When Zn3CdHgSeTe4 (Pm) is calculated with DFT-PBEsol, the computed bandgap energy is 0.00 eV.
When B2 RhAl (Pm-3m) (+2% biaxial strain in the (110) plane) is calculated with DFT-PBEsol, the computed bandgap energy is 0.00 eV.
When FePd2Ni (I4/mmm) is calculated with PBEsol+DMFT, the computed bandgap energy is 0.00 eV.
When Ca4Co3Ir3Pb2 (R-3m) (+2% isotropic strain within the (0001) plane) is calculated with TASK, the computed bandgap energy is 0.00 eV.
We ran revTPSS on Nb2Ru (P-3m1) and found that its computed bandgap energy is 0.00 eV.
When tetragonal SrZrO3 (I4/mcm) is calculated with DFT-HSE06, the computed bandgap energy is 5.24 eV.
We ran DFT-HSE06 on wakefieldite (YVO4) (biaxially strained by +2% in the (100) plane, cell otherwise fixed) and found that its computed bandgap energy is 4.49 eV. Measurements on unstrained YVO4 (I41/amd) find a band gap of 3.78 eV (optical absorption).
When MnP-type MoAs (Pnma) (biaxially strained by +2% in the (001) plane, cell otherwise fixed) is calculated with MS1, the computed bandgap energy is 0.00 eV.
We ran HSE03 on Mg4Sb2N (I4/mmm) and found that its computed bandgap energy is 0.00 eV.
When Zr6CuSn (Pm-3) (uniaxial [111] strain of +2%) is calculated with DFT-r2SCAN, the computed bandgap energy is 0.00 eV.
We ran DFT-HSE06 on Ga2Al6N6AsP (Cm) (+3% [100] uniaxial strain, lateral dimensions fixed) and found that its computed bandgap energy is 0.21 eV.
We ran DFT (LDA) on ε-InSe and found that its computed bandgap energy is 0.25 eV. As measured, it has a band gap of 1.31 eV (4 K, near-band-edge photoluminescence peak).
When C12H18Cd2Cl4N6S2 (P-1) is calculated with r2SCAN+D3(BJ), the computed bandgap energy is 3.43 eV.
We ran non-SCC DFTB+LJ (tight binding) on C22H18B2 (P21/c) (pressure: 8 GPa) and found that its computed bandgap energy is 1.90 eV.
We ran DFT-HSE06 on Sc4SiGeS2 (P2/m) and found that its computed bandgap energy is 0.00 eV.
We ran DFT (LDA) on Sr2TeI2 (P-3m1) and found that its computed bandgap energy is 2.58 eV.
We ran DFT-r2SCAN on Mg7Sn (Fm-3m) (+1% isotropic strain within the (001) plane) and found that its computed bandgap energy is 0.00 eV.
We ran DFT-HSE06 on MgCd6ZnS8 (P-42m) and found that its computed bandgap energy is 2.52 eV.
When In4SbAs3Sn4S4 (R3m) is calculated with DFT-HSE06, the computed bandgap energy is 0.00 eV.
We ran DFT (LDA) on C18H10F3NO6S4 (P-1) (pressure: 3 GPa) and found that its computed bandgap energy is 0.80 eV.
When Bi5SbS4Te5 (P3m1) is calculated with HSE06+D3, the computed bandgap energy is 0.55 eV.
We ran DFT-HSE06 on SrAg2SiTe4 (I222) and found that its computed bandgap energy is 0.33 eV.
We ran B1WC on SnSSe (Cmc21) and found that its computed bandgap energy is 1.66 eV. Experimentally, SnSSe (alloy, P-3m1) has a band gap of 1.59 eV (nanostructure, diffuse reflectance).
We ran DFT (LDA) on CoPd (Pmma) (biaxially strained by +3% in the (001) plane, cell otherwise fixed) and found that its computed bandgap energy is 0.00 eV. When unstrained Pd0.5Co0.5 (alloy) is measured, the band gap is 0 eV (metallic, no gap).